DFT results

At the PBEsol level, ZnSiSbP (space group I212121) (on the lattice of ZnSiSbAs) shows a B_0 of 51 GPa.

At the EAM (force field) level, CoPt2Pd (space group P4/mmm) shows a B_0 of 252 GPa.

At the rev-vdW-DF2 level, TiS2 (space group P6_3/mmc) shows a B_0 of 46 GPa. Experiment gives TiS2 (P-3m1) a bulk modulus of 45.9 GPa (by x-ray diffraction under pressure).

According to SevenNet-0 (machine-learned potential), BaPdAuGa (space group R3m) has a B_0 of 57 GPa.

At the EAM (force field) level, CoCu7 (space group P-6m2) shows a B_0 of 139 GPa.

At the PET-OMat-S (machine-learned potential) level, Ag2MnGeSe4 (space group I-42m) shows a B_0 of 49 GPa.

At the MACE-MPA-0 (machine-learned potential) level, CaCoNiGa2 (space group P4_2/mmc) shows a B_0 of 69 GPa.

According to PBEsol, ZnY2GeN4 (space group I-42m) has a B_0 of 127 GPa.

According to PBEsol, TaCoGe2 (space group P4/nmm) has a B_0 of 182 GPa.

According to HSE06, Ba2IrO6 (space group Fm-3m) has a B_0 of 60 GPa.

According to MACE-MPA-0 (machine-learned potential), MgZnHfO4 (space group Imma) has a B_0 of 142 GPa.

According to EAM (force field), Cu3Mo13 (space group Amm2) has a B_0 of 204 GPa.

At the WC level, tetragonal rutile SnO2 shows a B_0 of 178 GPa. When it is measured, the bulk modulus is 218 GPa (rutile, K' fixed at 7).

According to PBEsol, SrMn3O4 (space group Cmmm) has a B_0 of 85 GPa.

At the MACE-MPA-0+D3(BJ) (machine-learned potential) level, Li2TeBr6 (space group R-3) shows a B_0 of 18 GPa.

At the HSE06 level, YPd (space group Cmcm) (on the lattice of YCu) shows a B_0 of 93 GPa.

At the PET-OMat-S (machine-learned potential) level, W2FePt9 (space group P4/mmm) shows a B_0 of 239 GPa.

According to PET-OMat-S (machine-learned potential), ScCu2Al3 (space group P6/mmm) has a B_0 of 98 GPa.

At the PET-OMat-S (machine-learned potential) level, ZrRuCoAl (space group F-43m) (on the lattice of ZrRuCoGa) shows a B_0 of 175 GPa.

At the r²SCAN level, Au5Pd (space group P4/mmm) shows a B_0 of 158 GPa.

According to r²SCAN, InSbSe2 (space group R-3m) has a B_0 of 40 GPa.

According to PBEsol, Sr2SnSb2 (space group Cmc21) has a B_0 of 34 GPa.

According to LDA, YCrRh6 (space group P4/mmm) has a B_0 of 240 GPa.

At the PBEsol level, FePtAl (space group P6_3/mmc) shows a B_0 of 176 GPa.